{"compound": "21R-silicon carbide", "system": "+2.4% uniaxial strain along [1-100]", "experiment": "unstrained SiC (3C (zinc blende), F-43m): highest zone-centre phonon = 797.5 cm⁻¹ (292 K, FTIR reflectance)", "method": "PBEsol", "remark": "without LO-TO splitting", "highest-frequency Γ mode without LO–TO splitting [cm^-1]": 930}
{"compound": "tetragonal Ta2NbAu", "space_group": "P4/mmm", "method": "MS1", "density of states within about 0.4 eV of the Fermi energy [states/eV per atom]": 0.842}
{"compound": "LaAgCdSb2", "space_group": "P3m1", "system": "at 3 GPa", "method": "HSE06", "cell parameter a [angstrom]": 4.624, "lattice constant c [angstrom]": 7.383, "ρ_calc [g/cm³]": 7.322, "mean NN distance [angstrom]": 2.887, "shortest Cd nearest-neighbour distance [angstrom]": 2.826, "first-shell Cd bond distance (max.) [angstrom]": 2.848}
{"compound": "orthorhombic CdZn3SeTeS2", "space_group": "Pmm2", "method": "PBEsol", "Hill-averaged shear modulus G_H [GPa]": 25.16, "Young's modulus (Voigt–Reuss–Hill average) [GPa]": 66.55, "Poisson's ratio from the Hill-averaged bulk and shear moduli": 0.323, "longitudinal wave speed c_L in a polycrystal [km/s]": 4.320, "transverse wave speed c_T in a polycrystalline solid [km/s]": 2.211}
{"compound": "orthorhombic MgAl2Se4", "space_group": "Cccm", "method": "r2SCAN", "remark": "without LO-TO splitting", "highest-frequency Γ mode without LO–TO splitting [cm^-1]": 436}
{"compound": "B1 aluminum nitride", "system": "-3.6% biaxial strain in the (001) plane", "experiment": "AlN (F-43m): smallest direct gap = 5.93 eV (film, spectroscopic ellipsometry)", "method": "HSE06", "computed lowest direct bandgap [eV]": 7.534}
{"compound": "rhombohedral Te2Se", "space_group": "R3m", "system": "-3% biaxial strain in the (0001) plane", "method": "r2SCAN+D3(BJ)", "volume [Å³ per atom]": 29.7}
{"compound": "Ca4Cu3AuGa2", "space_group": "Cm", "system": "-1% biaxial strain in the (001) plane", "method": "r2SCAN", "cell parameter a [angstrom]": 6.875, "lattice parameter b [angstrom]": 8.879, "lattice constant c [angstrom]": 6.984, "ρ_calc [g/cm³]": 5.488, "mean NN distance [angstrom]": 2.721, "shortest Au nearest-neighbour distance [angstrom]": 2.642}
{"compound": "tetragonal magnesium silicon nitride (MgSiN2)", "space_group": "I-42d", "system": "at 15 GPa", "method": "mBEEF", "volume [Å³ per atom]": 9.8}
{"compound": "Hf2ZrVN4", "space_group": "Pmmm", "method": "PBEsol+SOC", "magnetization M [μ_B/atom]": 0.17}
{"compound": "Au2InAg2Sb", "space_group": "P-4m2", "method": "HSE06", "computed E_gap [eV]": 0.00}
{"compound": "tetragonal InGa2Sb3", "space_group": "I-4m2", "method": "PET-MAD-S 1.6+D3(BJ) (machine-learned potential)", "softest optical mode frequency at q = 0 (negative if unstable) [cm^-1]": 46.81, "Tr(κ_L)/3 at room temperature [W/(m K)]": 14.57, "phonon thermal conductivity κ_ph in the plane normal to c at room temperature [W/(m K)]": 16.21, "mean κ_lat of the monoisotopic crystal at room temperature [W/(m K)]": 14.73}